First-principles data

At the PBEsol+SOC level, InPd5As (P4/mmm, No. 123) shows a density of states within about 0.2 eV of the Fermi level of 0.159 states/eV per atom.
At the DFT (PBEsol) level, PtNi3Al4 (Cmmm, No. 65) shows a density of states within about 0.2 eV of the Fermi level of 0.381 states/eV per atom, a shear modulus (Hill average) of 70.29 GPa, a Young's modulus (Hill average) of 186.7 GPa, a Poisson's ratio (Hill average) of 0.328, a longitudinal speed of sound in a polycrystal of 5.844 km/s and a transverse speed of sound in a polycrystal of 2.959 km/s.
At the BLYP level, MAX-phase V2GaN shows a density of states within about 0.2 eV of the Fermi level of 0.812 states/eV per atom.
According to DFT (PBEsol), YCo4Ga (F-43m, No. 216) (-2% [001] uniaxial strain) has a density of states within about 0.2 eV of the Fermi level of 1.350 states/eV per atom, a spin polarisation near the Fermi level of -57.67 %, a largest spin moment on one atom of 1.113 μB, an energy relative to the unstrained cell of 1.034 meV/atom and a uniaxial stress, positive in tension of -1.319 GPa. Experimentally, unstrained YCo4Ga (alloy, P6/mmm) has an ordered moment of 0.7 μB (for Co, 2 K, powder neutron diffraction).